{"formula": "NiCu", "sg": "Pm-3m", "xc": "PBEsol", "formation energy from the elements [eV/atom]": 0.1}
{"formula": "PtNb2Te6", "sg": "C2/m", "xc": "r2SCAN+D3(BJ)", "formation energy from the elements [eV/atom]": -0.5}
{"formula": "V7Cr", "sg": "I4/mmm", "xc": "MACE-MPA-0 (machine-learned potential)", "formation energy from the elements [eV/atom]": 0.0}
{"formula": "Ba2PdS", "sg": "Fd-3m", "xc": "HSE06", "formation energy from the elements [eV/atom]": -1.4}
{"formula": "ScCr4C4", "sg": "I4/m", "xc": "SevenNet-0 (machine-learned potential)", "formation energy from the elements [eV/atom]": -0.3}
{"formula": "ordered HgS0.25Se0.75", "sg": "Amm2", "xc": "PET-OMat-S (machine-learned potential)", "formation energy from the elements [eV/atom]": -0.2}
{"formula": "LuIn3C3", "sg": "P63/mmc", "xc": "PET-OMat-S (machine-learned potential)", "formation energy from the elements [eV/atom]": 0.5}
{"formula": "CoPtPdNi5", "sg": "P4/mmm", "xc": "PBEsol", "formation energy from the elements [eV/atom]": 0.0}
{"formula": "zircon-type LuPO4", "sg": "I41/amd", "experiment": "formation enthalpy -1956 kJ/mol, or -3.378 eV/atom (powder, 298.15 K, oxide-melt solution calorimetry)", "xc": "N12", "formation energy from the elements [eV/atom]": -3.1}
{"formula": "Ti3Ni2Si3Ge", "sg": "Cm", "xc": "r2SCAN+rVV10", "formation energy from the elements [eV/atom]": -0.7}
{"formula": "ordered HgS0.75Te0.125Se0.125", "sg": "Pm", "xc": "PBEsol", "remark": "doubtful: two programs disagree under PBEsol", "formation energy from the elements [eV/atom]": -0.2}
{"formula": "AuPd4In", "sg": "Cmmm", "xc": "PET-OMat-S (machine-learned potential)", "formation energy from the elements [eV/atom]": -0.3}
{"formula": "Ca2CoZn2", "sg": "Immm", "xc": "r2SCAN", "remark": "doubtful: it includes the strain energy of another functional's geometry", "formation energy from the elements [eV/atom]": 0.0}
{"formula": "RbBrF2", "sg": "R-3m", "xc": "RPA@r2SCAN", "remark": "doubtful: it includes the strain energy of another functional's geometry", "formation energy from the elements [eV/atom]": -1.9}
{"formula": "AgAlSiSe4", "sg": "I-4", "xc": "SCAN", "formation energy from the elements [eV/atom]": -0.6}
{"formula": "PbMn2F6", "sg": "P-31m", "xc": "MS-PBEl", "remark": "doubtful: it includes the strain energy of another functional's geometry", "formation energy from the elements [eV/atom]": -2.4}
{"formula": "MnCu5", "sg": "Amm2", "xc": "PET-OMat-S (machine-learned potential)", "remark": "not the ground state", "formation energy from the elements [eV/atom]": 0.1}
{"formula": "C2H8ClNOSn", "sg": "P-1", "xc": "r2SCAN+rVV10", "formation energy from the elements [eV/atom]": -0.2}
{"formula": "PdGeTe4", "sg": "P2/m", "xc": "rev-vdW-DF2", "formation energy from the elements [eV/atom]": -0.1}
{"formula": "B2NSb", "sg": "P3m1", "xc": "r2SCAN", "remark": "doubtful: it includes the strain energy of another functional's geometry", "formation energy from the elements [eV/atom]": 0.8}
{"formula": "V5Ni", "sg": "P63/mmc", "xc": "MACE-MPA-0 (machine-learned potential)", "formation energy from the elements [eV/atom]": 0.1}
{"formula": "ZrTa3Ga2", "sg": "Fmm2", "xc": "PBEsol", "formation energy from the elements [eV/atom]": -0.3}
{"formula": "Pt10FeNi", "sg": "P2/m", "xc": "mBEEF", "remark": "not the ground state; doubtful: it includes the strain energy of another functional's geometry", "formation energy from the elements [eV/atom]": -0.1}
{"formula": "CrIr2Ge", "sg": "Fm-3m", "xc": "r2SCAN", "formation energy from the elements [eV/atom]": -0.1}
{"formula": "Hf2FeIr3", "sg": "Cmmm", "xc": "TM", "remark": "doubtful: it includes the strain energy of another functional's geometry", "formation energy from the elements [eV/atom]": -0.7}
{"formula": "Ti3Ni2AgAl15", "sg": "Cm", "xc": "SevenNet-0 (machine-learned potential)", "formation energy from the elements [eV/atom]": -0.2}
{"formula": "RbNbO3", "sg": "R3m", "xc": "r2SCAN", "formation energy from the elements [eV/atom]": -2.7}
{"formula": "Fe6CoNi5", "sg": "P2/m", "xc": "LDA", "remark": "doubtful: it includes the strain energy of another functional's geometry", "formation energy from the elements [eV/atom]": 0.0}
{"formula": "Pb4TaNbO9", "sg": "P3c1", "xc": "WC", "remark": "doubtful: it includes the strain energy of another functional's geometry", "formation energy from the elements [eV/atom]": -2.0}
{"formula": "Bi2AsSeCl", "sg": "I-4m2", "xc": "LDA", "formation energy from the elements [eV/atom]": 0.0}
{"formula": "AlB4P5", "sg": "Imm2", "xc": "r2SCAN", "formation energy from the elements [eV/atom]": -0.4}
{"formula": "NbIrSi", "sg": "Imma", "xc": "r2SCAN", "formation energy from the elements [eV/atom]": -0.7}